Q: What does DFT-HSE06 give for PtNi7 (P-6m2) (+2.4% equibiaxial strain in (0001))?
A: The calculated Eg is 0.00 eV.

Q: What does DFT-HSE06 give for Ru2PtNiAl4 (P4mm)?
A: The calculated Eg is 0.00 eV.

Q: What does DFT-r2SCAN give for a sheet of WReSeS3?
A: The calculated Eg is 0.00 eV.

Task: estimate the DFT-HSE06 result for SO3 (sulfur(VI) oxide) (R-3c).
Answer: calculated Eg 3.53 eV

Task: estimate the DFT-HSE06 result for ScNiCuAl (P-3m1).
Answer: calculated Eg 0.00 eV

Q: What does DFT-HSE06 give for V6MnCo (Cmmm) (at a pressure of 10 GPa)?
A: The calculated Eg is 0.00 eV.

Task: estimate the evGW0@r2SCAN result for NaNbWO6 (P-421m) (+0.5% equibiaxial strain in (001)).
Answer: calculated Eg 4.16 eV

Q: What does MS1 give for Ta4Pt5Pd (P4/mmm) (cell parameters taken from V4Pt5Pd)?
A: The calculated Eg is 0.00 eV.

Q: What does DFT-HSE06 give for MoSn2S2Se4 (P3m1) (at a pressure of 3 GPa)?
A: The calculated Eg is 0.00 eV.

Q: What does DFT-r2SCAN give for CrRh2Se4 (C2/m) (up-up-down magnetic order)?
A: The calculated Eg is 0.00 eV.

Task: estimate the DFT-r2SCAN result for Ti4W5 (P-3m1).
Answer: calculated Eg 0.00 eV

Q: What does BLYP give for InGaZnO4 (indium gallium zinc oxide) (R3m)?
A: The calculated Eg is 1.02 eV.
Experiment gives InGaZnO4 (R-3m) a band gap of 3.27 eV (powder, optical gap).

Task: estimate the DFT-PBEsol result for Cd6SnSSe6 (R3m).
Answer: calculated Eg 0.00 eV

Q: What does rev-vdW-DF2 give for Ga5Al3Te3Se5 (P3m1) (at 1 GPa)?
A: The calculated Eg is 0.46 eV.

Q: What does DFT-HSE06 give for Pb5Sn2S7 (Immm)?
A: The calculated Eg is 0.39 eV.

Q: What does DD-r2SCANH give for LaCuOS (lanthanum copper oxysulfide) (P4/nmm)?
A: The calculated Eg is 3.11 eV.
Measurements on it find a band gap of 3.1 eV (ZrCuSiAs type).